formula  symmetry  system  functional  remark  result  measured
AlBNP  C2/m  at 15 GPa  vdW-DF2  -  harmonic mean of the directional hole effective masses 0.672 m_e  -
HfPd4In3  No. 166  -  PET-OMAD-S (machine-learned potential)  -  E_f -0.61 eV/atom  -
AlGa3PAs2Sb  No. 1  -  vdW-DF-C09  -  calculated VBM–CBM gap 0.72 eV  -
triclinic Ag2Mo2O7  -  +2% equibiaxial strain in (100), other strain components zero  HSE06  -  calculated VBM–CBM gap 3.61 eV  unstrained Ag2Mo2O7 (P-1): band gap 2.63 eV (diffuse reflectance)
In2Ga2AsSb3  No. 166  -2.25% uniaxial deformation along [0001]  r2SCAN+SOC  doubtful  electronic density of states near the Fermi level (within about 0.2 eV) 0.547 states/eV per atom  -
SnSi3O6  R3  -  rev-vdW-DF2  -  calculated lowest direct bandgap 1.921 eV  -
InB2NSb2  No. 8  -  r2SCAN  -  average distance from the B site to its first coordination shell 1.542 angstrom  -
Ag3Au3Sn2  No. 160  -  TPSS  -  electronic density of states near the Fermi level (within about 0.2 eV) 0.235 states/eV per atom  -
Co5GaC2  Immm  -0.5% biaxial strain in the (001) plane  HSE06  -  calculated VBM–CBM gap 0.00 eV  -
La2Bi2In2O  I4/mmm  -  r2SCAN  -  B_0 42 GPa  -
Ti2Ag  No. 139  -  PBEsol  -  mean atomic volume 16.6 A^3/atom  -
CsNaCd2Sb2  No. 164  -  PET-MAD-S 1.6 (machine-learned potential)  without LO-TO splitting  highest-frequency Γ mode without LO–TO splitting 174 cm-1  -
C8H6Se2  P21/c  -  rVV10  -  mean atomic volume 12.0 A^3/atom  -
CeNiMg  No. 189  -  SevenNet-l3i5 (machine-learned potential)  -  E_f -0.24 eV/atom  -
In4NAs3  No. 25  -  BEEF-vdW  -  electronic density of states near the Fermi level (within about 0.2 eV) 0.050 states/eV per atom  -
CsMg2Cu2As3  No. 47  P = 1 GPa  HSE06  -  electronic density of states near the Fermi level (within about 0.2 eV) 0.294 states/eV per atom  -